Calculated properties

Q: What does PBE+D3(BJ) give for a freestanding sheet of SnO2 (tin dioxide) (parallel-stacked bilayer, O on top of O)?
A: The binding energy of the two layers is 0.193 J/m².

Q: What does DFT-LDA give for a freestanding sheet of SeTeTi (2L, θ = 180°, Se atop Te) (remark: doubtful)?
A: The work function is 5.0 eV.

Q: What does GGA-PBEsol give for PdSnZr [F-43m, #216]?
A: The volume is 21 Å³ per atom.
Experimentally, it has a volume of 21.05 Å³/atom (diffraction).

Task: estimate the r²SCAN+D3(BJ) result for Ti2AgCu [P4mm].
Answer: volume 15 Å³ per atom

Task: estimate the DFT-LDA result for a freestanding sheet of SSeW (remark: doubtful: it includes the strain energy of another functional's geometry).
Answer: formation energy -0.8 eV per atom

Task: estimate the DFT-LDA result for As2GaSc [R3m, #160].
Answer: hole mass (harmonic mean over directions) 0.270 m_e

Task: estimate the PET-OMAD-S (machine-learned potential) result for Ge2PdPt [Pmc2_1, #26].
Answer: shear modulus (Hill average) 50.67 GPa, Young's modulus (Hill average) 136.2 GPa and highest zone-centre vibration of the computed cell 241.1 cm⁻¹

Task: estimate the HSE03 result for a sheet of SbNbC2 (two layers, turned 180°, Sb over C).
Answer: computed smallest direct gap 1.687 eV